| formula | symmetry | case | observed | functional | theoretical band gap [eV] |
|---|---|---|---|---|---|
| 1T-platinum disulfide | - | - | band gap 0.95 eV | GFN1-xTB (tight binding) | 0.0 |
| MgSr2S3 | #164 | - | - | r2SCAN0+SOC | 4.4 |
| cesium silver bismuth bromide | #225 | external pressure of 4 GPa | Cs2AgBiBr6 (elpasolite (double perovskite), Fm-3m) at ambient pressure: band gap 2.19 eV (powder, indirect) | BLYP | 1.2 |
| InWTi2 | #123 | - | - | r2SCAN+rVV10 | 0.0 |
| Ca2Co4B4ON | Cmmm | - | - | BEEF-vdW | 0.0 |
| ordered CaSe0.5Te0.5 | #166 | - | - | HSE06 hybrid DFT | 2.4 |
| nickel diphosphide | #58 | in the NiAs2 lattice | unstrained NiP2 (C2/c): band gap 0.73 eV (optical absorption edge at room temperature) | HSE06 hybrid DFT | 0.0 |
| SnHf2 | #140 | in the Hf2Ge lattice | - | HSE06 hybrid DFT | 0.0 |